{"compound": "Li3SbNi2O6", "space_group": "C2/c", "experiment": "Li3SbNi2O6 (C2/m): volume 9.40 Å³/atom (298 K, diffraction)", "method": "MACE-MPA-0 (machine-learned potential)", "V/N [Å³ per atom]": 10.0}
{"compound": "Cd₂SSe", "space_group": "P4̄m2, tetragonal", "method": "LDA", "V/N [Å³ per atom]": 25.9}
{"compound": "LuAgF₄", "space_group": "R3̄m, rhombohedral", "method": "SevenNet-0 (machine-learned potential)", "V/N [Å³ per atom]": 14.7}
{"compound": "PdCoGaAl", "space_group": "P4mm, tetragonal", "method": "SevenNet-l3i5 (machine-learned potential)", "V/N [Å³ per atom]": 13.4}
{"compound": "indium monotelluride", "space_group": "P6̄m2, hexagonal", "experiment": "InTe (Fm-3m): volume 29.22 Å³/atom (diffraction)", "method": "PBE+D3(BJ)", "V/N [Å³ per atom]": 35.2}
{"compound": "LiRuIn₂", "space_group": "Fm3̄m, cubic", "system": "(110) in-plane biaxial strain of +4.5%", "experiment": "unstrained LiRuIn2 (Fm-3m): volume 16.69 Å³/atom (diffraction)", "method": "PBE", "V/N [Å³ per atom]": 18.7}
{"compound": "Tl2Ga2SeTe3", "space_group": "Fmm2", "system": "+0.75% uniaxial strain along [100]", "method": "PBEsol", "V/N [Å³ per atom]": 28.5}
{"compound": "Li₂AuAgSn₂", "space_group": "P6̄m2, hexagonal", "system": "(0001) in-plane biaxial strain of +2%", "method": "PET-OMAD-S (machine-learned potential)", "V/N [Å³ per atom]": 19.6}
{"compound": "potassium niobate", "space_group": "Amm2, orthorhombic", "experiment": "volume 12.94 Å³/atom (diffraction)", "method": "PET-OMat-S (machine-learned potential)", "V/N [Å³ per atom]": 13.7}
{"compound": "CuTaTe₃", "space_group": "Amm2, orthorhombic", "method": "PET-OMAD-S (machine-learned potential)", "V/N [Å³ per atom]": 24.0}
{"compound": "α-cristobalite silica", "space_group": "P4₁2₁2, tetragonal", "system": "at 3 GPa", "experiment": "SiO2 (P41212) at ambient pressure: volume 14.36 Å³/atom (301 K, diffraction)", "method": "PBE+D3(BJ)-ATM", "V/N [Å³ per atom]": 12.3}
{"compound": "Sr₂TiSnO₆", "space_group": "P4/mmm, tetragonal", "method": "PBEsol", "V/N [Å³ per atom]": 12.6}
{"compound": "GaVS₄", "space_group": "Cmmm, orthorhombic", "system": "at 10 GPa", "method": "SevenNet-l3i5 (machine-learned potential)", "V/N [Å³ per atom]": 17.0}
{"compound": "B1 lithium hydride", "system": "(111) in-plane biaxial strain of -3.6%", "experiment": "unstrained LiH (Fm-3m): volume 8.45 Å³/atom (diffraction)", "method": "PBE", "V/N [Å³ per atom]": 7.6}
{"compound": "rhombohedral gallium fluoride", "experiment": "volume 11.77 Å³/atom (293 K, diffraction)", "method": "optB88-vdW", "V/N [Å³ per atom]": 11.5}
{"compound": "Ge3Si", "space_group": "P3m1", "method": "r²SCAN", "V/N [Å³ per atom]": 22.0}
{"compound": "Cu₂InGaO₄", "space_group": "Pmma, orthorhombic", "system": "uniaxial strain ∥ [001]: +4.5%", "method": "SevenNet-0+D3(BJ) (machine-learned potential)", "V/N [Å³ per atom]": 12.8}
{"compound": "15R-zinc sulfide", "experiment": "volume 19.85 Å³/atom (15-layer polytype, diffraction)", "method": "PBEsol", "V/N [Å³ per atom]": 19.2}
{"compound": "zinc-blende cadmium telluride", "space_group": "F4̄3m, cubic", "experiment": "volume 34.01 Å³/atom (diffraction)", "method": "PBE", "V/N [Å³ per atom]": 36.3}
{"compound": "CdSc₂SnO₆", "space_group": "P6̄m2, hexagonal", "system": "at 9 GPa", "method": "LDA", "V/N [Å³ per atom]": 12.1}
{"compound": "MoO₂Se", "space_group": "P4/mmm, tetragonal", "system": "at 5 GPa", "method": "revPBE", "V/N [Å³ per atom]": 18.0}
{"compound": "magnesium silver antimonide", "space_group": "F4̄3m, cubic", "experiment": "MgAgSb (I-4c2): volume 22.27 Å³/atom (diffraction)", "method": "r²SCAN", "V/N [Å³ per atom]": 23.0}
{"compound": "Co₃Ir₂Si₁₀", "space_group": "R3̄m, rhombohedral", "system": "(010) in-plane biaxial strain of -2.4%", "method": "r²SCAN", "V/N [Å³ per atom]": 13.2}
{"compound": "Pd₃NiGe₂Si₂", "space_group": "Pm, monoclinic", "method": "PBE", "V/N [Å³ per atom]": 15.2}